| Compound | Symmetry | System | Theory | Remark | Result | observed |
|---|---|---|---|---|---|---|
| AlNbRu4Ti2 | #166 | +1.6% (11-20) biaxial strain | PBE | - | unit-cell parameter c 21.78 angstrom; ρ_calc 8.582 g cm⁻³; mean distance to the closest neighbouring atom 2.644 angstrom; shortest Nb–neighbor distance in the first coordination shell 2.662 angstrom; maximum first-shell bond length around niobium 2.709 angstrom; ε⊥ (normal to the (11-20) plane) -1.318 % | - |
| ordered ScVGe0.5Si0.5 | #99 | uniaxially strained by +2% along [100] | PBE | - | unit-cell parameter c 7.212 angstrom; ρ_calc 4.797 g cm⁻³; mean distance to the closest neighbouring atom 2.628 angstrom; shortest Ge–neighbor distance in the first coordination shell 2.607 angstrom; maximum first-shell bond length around germanium 2.915 angstrom; mean lateral strain ε_lat -1.137 % | - |
| Au3Ni3Sn2 | #166 | +1% (10-10) biaxial strain | r2SCAN | - | unit-cell parameter c 24.39 angstrom; ρ_calc 12.79 g cm⁻³; mean distance to the closest neighbouring atom 2.601 angstrom; shortest Sn–neighbor distance in the first coordination shell 2.488 angstrom; maximum first-shell bond length around tin 2.926 angstrom; ε⊥ (normal to the (10-10) plane) -1.512 % | - |
| BN | #194 | +1% (0001) biaxial strain | rVV10 | doubtful | unit-cell parameter c 6.702 angstrom | unstrained BN (hexagonal (layered), P63/mmc): a = 2.504, c = 6.661 Å |
| Zn2TeSe | P-4m2 | -0.5% biaxial strain in the (100) plane | PBE | - | unit-cell parameter c 5.910 angstrom; ρ_calc 5.327 g cm⁻³; mean distance to the closest neighbouring atom 2.545 angstrom; shortest Se–neighbor distance in the first coordination shell 2.513 angstrom; maximum first-shell bond length around selenium 2.519 angstrom; ε⊥ (normal to the (100) plane) 0.374 % | - |
| ordered Cs0.5Rb0.5 | #123 | +2% (100) biaxial strain | PBE | - | unit-cell parameter c 7.493 angstrom; ρ_calc 1.701 g cm⁻³; mean distance to the closest neighbouring atom 5.259 angstrom; shortest Rb–neighbor distance in the first coordination shell 5.259 angstrom; maximum first-shell bond length around rubidium 5.410 angstrom; ε⊥ (normal to the (100) plane) -0.855 % | - |
| ordered BaHf0.5Zr0.25Ti0.25O3 | #107 | uniaxially strained by -1.5% along [100] | PBE | - | unit-cell parameter c 8.390 angstrom; ρ_calc 7.131 g cm⁻³; mean distance to the closest neighbouring atom 2.209 angstrom; shortest Ti–neighbor distance in the first coordination shell 1.910 angstrom; maximum first-shell bond length around titanium 2.163 angstrom; mean lateral strain ε_lat 0.403 % | - |
| Mn2FeNi | P4/mmm | +1.5% biaxial strain in the (100) plane | PBEsol | doubtful | unit-cell parameter c 3.550 angstrom; ρ_calc 8.965 g cm⁻³; mean distance to the closest neighbouring atom 2.420 angstrom; shortest Mn–neighbor distance in the first coordination shell 2.420 angstrom; maximum first-shell bond length around manganese 2.484 angstrom; ε⊥ (normal to the (100) plane) -1.534 % | - |
| PbS2Sn | #166 | +1% (11-20) biaxial strain | PBEsol | - | unit-cell parameter c 20.38 angstrom; ρ_calc 6.481 g cm⁻³; mean distance to the closest neighbouring atom 2.898 angstrom; shortest S–neighbor distance in the first coordination shell 2.881 angstrom; maximum first-shell bond length around sulfur 2.974 angstrom; ε⊥ (normal to the (11-20) plane) -0.749 % | unstrained PbS2Sn (teallite, Pnma): density 6.57 g/cm³ (calculated from X-ray cell) |
| CsF6Nb | #148 | uniaxially strained by -1.5% along [0001] | PBEsol | - | unit-cell parameter c 8.012 angstrom; ρ_calc 3.816 g cm⁻³; mean distance to the closest neighbouring atom 2.057 angstrom; shortest Nb–neighbor distance in the first coordination shell 1.905 angstrom; maximum first-shell bond length around niobium 1.905 angstrom | unstrained CsF6Nb (R-3): a = 7.866, c = 8.162 Å (diffraction) |
| rhombohedral B13C2 | - | +0.75% (10-10) biaxial strain | r2SCAN | - | unit-cell parameter c 12.18 angstrom; ρ_calc 2.424 g cm⁻³; mean distance to the closest neighbouring atom 1.643 angstrom; shortest C–neighbor distance in the first coordination shell 1.440 angstrom; maximum first-shell bond length around carbon 1.612 angstrom; ε⊥ (normal to the (10-10) plane) -0.255 % | unstrained B13C2 (rhombohedral, R-3m): a = 5.67, c = 12.19 Å (hexagonal axes); unstrained B6.5C (alloy, R-3m): density 2.44 g/cm³ (X-ray) |
| Y2InGaO6 | P-6m2 | -1% uniaxial strain along [11-20] | PBEsol | - | unit-cell parameter c 11.85 angstrom; ρ_calc 5.800 g cm⁻³; mean distance to the closest neighbouring atom 2.056 angstrom; shortest In–neighbor distance in the first coordination shell 2.065 angstrom; maximum first-shell bond length around indium 2.126 angstrom; mean lateral strain ε_lat 0.353 % | - |